Computed values

C15 LuRh2 by revPBE+D3 => volume 16.7 Å³/atom; vs lab value: volume = 16.58 Å³/atom (diffraction)
Bi-I by r2SCAN+D3 => volume 35.5 Å³/atom; vs lab value: volume = 34.99 Å³/atom (4 K, diffraction)
Lu5Ge3 (space group P63/mcm) by rev-vdW-DF2 => volume 22.6 Å³/atom
ThCr2Si2-type BaPd2As2 by r2SCAN+D3 => volume 20.8 Å³/atom
zircon-type HoVO4 by r2SCANh => volume 13.0 Å³/atom; vs lab value: volume = 13.30 Å³/atom (diffraction)
Tl3TaS4 (space group I-43m) by r2SCAN0 => volume 29.1 Å³/atom; vs lab value: volume = 28.20 Å³/atom (diffraction)
Cs2CO3 (space group P2_1/c) by rVV10 => volume 20.7 Å³/atom; vs lab value: volume = 21.21 Å³/atom (diffraction)
BaTe4O9 (space group C2/c) by PBE+D3 => volume 16.9 Å³/atom; vs lab value: volume = 16.88 Å³/atom (293 K, diffraction)
Pb5Ge3O11 (space group P3) by HSE06+D3 => volume 16.7 Å³/atom; vs lab value: volume = 16.76 Å³/atom (diffraction)
monoclinic NiP2 (space group C2/c) by revPBE+D3 (remark: D3 may have made this false) => volume 13.7 Å³/atom; vs lab value: volume = 14.59 Å³/atom (diffraction)
Aurivillius-phase SrBi2Nb2O9 (space group Cmc2_1) by PBE => volume 14.4 Å³/atom; vs lab value: volume = 13.53 Å³/atom (diffraction)
Sm2Ti2O5S2 (space group I4/mmm) by BLYP => volume 16.1 Å³/atom; vs lab value: volume = 15.22 Å³/atom (diffraction)